Simulation summary

| Crystal | Symmetry | Case | Method | Result | observed |
|---|---|---|---|---|---|
| La$_3$NbO$_7$ | Cmcm, No. 63 | -1.2% uniaxial strain along [100] | r2SCAN | hole mass (harmonic mean over directions) 2.206 m_e; energy relative to the unstrained cell 1.202 meV/atom; uniaxial stress, positive in tension -2.073 GPa | - |
| α-Sn | - | at 3 GPa | CHGNet 0.3.0 (machine-learned potential) | volume 34.1 Å³/atom | Sn (Fd-3m) at ambient pressure: volume 34.19 Å³/atom (diffraction) |